Calculated properties

crystal & symmetry & system & functional & result & observed \\
\hline
SrCaIr$_3$Rh & R3m, #160 & - & r²SCAN & cell parameter a 5.343 Å; unit-cell edge length c 13.44 Å; density ρ 12.10 g/cm³; mean nearest-neighbour distance 2.832 Å & - \\
TiSn$_3$S$_8$ & R$\bar{3}$m, #166 & -2% biaxial strain parallel to (11$\bar{2}$0) & r²SCAN & cell parameter a 7.284 Å; unit-cell edge length c 17.14 Å; density ρ 4.112 g/cm³; mean nearest-neighbour distance 2.495 Å; shortest Ti nearest-neighbour distance 2.449 Å; maximum distance from Ti to its first-shell neighbors 2.460 Å & - \\
Np & P4/nmm, #129 & +2.4% biaxial strain parallel to (001) & r²SCAN & cell parameter a 4.680 Å; unit-cell edge length c 3.396 Å; density ρ 21.17 g/cm³; mean nearest-neighbour distance 2.558 Å; shortest Np nearest-neighbour distance 2.558 Å; maximum distance from Np to its first-shell neighbors 2.558 Å & unstrained Np (β (Ad), P4/nmm): a = 4.9, c = 3.39 Å (form stable at 278-540 C); unstrained Np (β, P4/nmm): density = 19.36 g/cm³ (high-temperature phase) \\
Cs$_2$GeF$_6$ & Fm$\bar{3}$m, #225 & - & r²SCAN & cell parameter a 8.983 Å; density ρ 4.145 g/cm³; mean nearest-neighbour distance 2.118 Å & a = 9.01 Å (K2PtCl6 type (J1_1)), density = 4.1 g/cm³ (I1_1) \\
Cs2NiBrCl5 & I4mm & +1.2% biaxial strain in the (001) plane & HSE & cell parameter a 7.555 Å; unit-cell edge length c 10.16 Å; density ρ 3.330 g/cm³; mean nearest-neighbour distance 2.571 Å; shortest Br nearest-neighbour distance 2.378 Å; maximum distance from Br to its first-shell neighbors 2.378 Å & - \\
ordered Ba$_{0.5}$Ca$_{0.5}$AgAs & P$\bar{3}$m1, #164 & under uniaxial strain of -0.75% in the [11$\bar{2}$0] direction & HSE & cell parameter a 4.559 Å; unit-cell edge length c 8.347 Å; density ρ 6.033 g/cm³; mean nearest-neighbour distance 2.853 Å; shortest As nearest-neighbour distance 2.628 Å; maximum distance from As to its first-shell neighbors 2.636 Å & - \\
Zr$_9$Pd$_{11}$ & I4/m, #87 & external pressure of 16 GPa & r²SCAN & cell parameter a 10.07 Å; unit-cell edge length c 6.647 Å; density ρ 9.819 g/cm³; mean nearest-neighbour distance 2.707 Å; shortest Pd nearest-neighbour distance 2.676 Å; maximum distance from Pd to its first-shell neighbors 3.323 Å & Zr9Pd11 (I4/m) at ambient pressure: a = 10.31, c = 6.94 Å \\
Sc$_2$In$_2$P$_3$F$_3$ & C2, #5 & under uniaxial strain of +3% in the [010] direction & HSE & cell parameter a 11.53 Å; unit cell dimension b 6.098 Å; unit-cell edge length c 6.766 Å; density ρ 3.782 g/cm³; mean nearest-neighbour distance 2.266 Å; shortest P nearest-neighbour distance 2.450 Å & - \\
Pb$_2$CdSnTe$_4$ & Cmmm, #65 & - & r²SCAN & cell parameter a 9.019 Å; unit cell dimension b 12.78 Å; unit-cell edge length c 4.534 Å; density ρ 7.348 g/cm³; mean nearest-neighbour distance 3.165 Å & - \\
LaZn$_4$Ga$_2$ & Cmmm, #65 & external pressure of 5 GPa & r²SCAN & cell parameter a 4.161 Å; unit cell dimension b 13.86 Å; unit-cell edge length c 4.132 Å; density ρ 7.525 g/cm³; mean nearest-neighbour distance 2.591 Å; shortest La nearest-neighbour distance 3.182 Å & - \\
C$_2$H$_6$N$_{10}$O$_2$ & P$\bar{1}$, #2 & - & HSE06+D3 & cell parameter a 4.711 Å; unit cell dimension b 6.027 Å; unit-cell edge length c 6.803 Å; density ρ 1.855 g/cm³; mean nearest-neighbour distance 1.208 Å; shortest C nearest-neighbour distance 1.330 Å & a = 4.751, b = 5.91, c = 6.702 Å (single crystal, 298 K, single-crystal X-ray diffraction, on the paper's own axes) \\
V$_4$Ru$_8$Ga$_3$Si & Pmmm, #47 & under uniaxial strain of -3% in the [010] direction & r²SCAN & cell parameter a 6.011 Å; unit cell dimension b 5.778 Å; unit-cell edge length c 6.029 Å; density ρ 9.909 g/cm³; mean nearest-neighbour distance 2.563 Å; shortest Si nearest-neighbour distance 2.554 Å & - \\
C$_2$H$_6$Zn & P2$_1$/c, #14 & external pressure of 4 GPa & HSE06+D3 & cell parameter a 3.592 Å; unit cell dimension b 6.459 Å; unit-cell edge length c 6.827 Å; density ρ 2.276 g/cm³; mean nearest-neighbour distance 1.183 Å; shortest C nearest-neighbour distance 1.088 Å & C2H6Zn (P21/c): a = 7.457 Å (single crystal, 150 K, single-crystal X-ray diffraction, on the paper's own axes) \\
ScIrCoGe & F$\bar{4}$3m, #216 & external pressure of 15 GPa & r²SCAN & cell parameter a 5.989 Å; density ρ 11.40 g/cm³; mean nearest-neighbour distance 2.593 Å; shortest Ge nearest-neighbour distance 2.593 Å; maximum distance from Ge to its first-shell neighbors 2.593 Å; relative volume change -6.990 % & - \\
InSc$_2$Al$_4$N$_7$ & R3m, #160 & -2% biaxial strain parallel to (0001) & r²SCAN & cell parameter a 3.178 Å; unit-cell edge length c 57.14 Å; density ρ 4.095 g/cm³; mean nearest-neighbour distance 1.931 Å; shortest Sc nearest-neighbour distance 2.027 Å; maximum distance from Sc to its first-shell neighbors 2.136 Å & - \\
GeSe$_2$ & P4$_1$2$_1$2, #92 & - & r2SCAN+rVV10 & cell parameter a 6.166 Å; unit-cell edge length c 8.427 Å; density ρ 4.780 g/cm³; mean nearest-neighbour distance 2.354 Å; minimum nearest-neighbour distance for Ge 2.354 Å & GeSe2 (amorphous): density = 4.16 g/cm³ (293 K) \\
Al$_4$B$_2$N$_2$As$_3$P & P1, #1 & external pressure of 5 GPa & HSE & cell parameter a 5.881 Å; unit cell dimension b 5.966 Å; unit-cell edge length c 5.965 Å; density ρ 4.015 g/cm³; mean nearest-neighbour distance 1.848 Å; shortest B nearest-neighbour distance 1.531 Å & - \\
Ta2IrAl5 & C2/m & +2.4% uniaxial strain along [010] & r²SCAN & cell parameter a 9.717 Å; unit cell dimension b 5.746 Å; unit-cell edge length c 5.512 Å; density ρ 8.979 g/cm³; mean nearest-neighbour distance 2.756 Å; shortest Al nearest-neighbour distance 2.756 Å & - \\
Au$_2$Pb & Fd$\bar{3}$m, #227 & - & r²SCAN & cell parameter a 8.045 Å; density ρ 15.34 g/cm³; mean nearest-neighbour distance 3.008 Å; shortest Pb nearest-neighbour distance 3.335 Å; maximum distance from Pb to its first-shell neighbors 3.484 Å & a = 7.946 Å (C15 Cu2Mg type) \\
Pb$_4$SnSe$_5$ & R$\bar{3}$m, #166 & external pressure of 4.5 GPa & HSE & cell parameter a 4.229 Å; unit-cell edge length c 51.89 Å; density ρ 8.320 g/cm³; mean nearest-neighbour distance 2.985 Å; shortest Sn nearest-neighbour distance 2.943 Å; maximum distance from Sn to its first-shell neighbors 2.943 Å & - \\
ZrSn$_2$S$_4$Se$_2$ & Cm, #8 & under uniaxial strain of +2.4% in the [010] direction & HSE06+D3 & cell parameter a 13.76 Å; unit cell dimension b 3.792 Å; unit-cell edge length c 9.027 Å; density ρ 4.534 g/cm³; mean nearest-neighbour distance 2.566 Å; shortest Se nearest-neighbour distance 2.659 Å & - \\
Ti$_5$MoCo$_4$ & P4/mmm, #123 & +2.25% biaxial strain parallel to (001) & r²SCAN & cell parameter a 3.099 Å; unit-cell edge length c 14.45 Å; density ρ 6.829 g/cm³; mean nearest-neighbour distance 2.604 Å; shortest Ti nearest-neighbour distance 2.560 Å; maximum distance from Ti to its first-shell neighbors 3.099 Å & - \\
Al$_2$Ti$_2$O$_7$ & C2/c, #15 & external pressure of 3 GPa & r²SCAN & cell parameter a 6.592 Å; unit cell dimension b 7.933 Å; unit-cell edge length c 10.16 Å; density ρ 3.442 g/cm³; mean nearest-neighbour distance 1.779 Å; shortest O nearest-neighbour distance 1.747 Å & - \\
MgB$_4$ & Pnma, #62 & -1.2% biaxial strain parallel to (100) & HSE & cell parameter a 5.502 Å; unit cell dimension b 4.320 Å; unit-cell edge length c 7.316 Å; density ρ 2.580 g/cm³; mean nearest-neighbour distance 1.819 Å; shortest B nearest-neighbour distance 1.661 Å & MgB4 (Pnma): a = 5.464, b = 4.428, c = 7.472 Å (diffraction, on the paper's own axes); unstrained MgB4 (Pnma): density = 2.495 g/cm³ (pycnometry) \\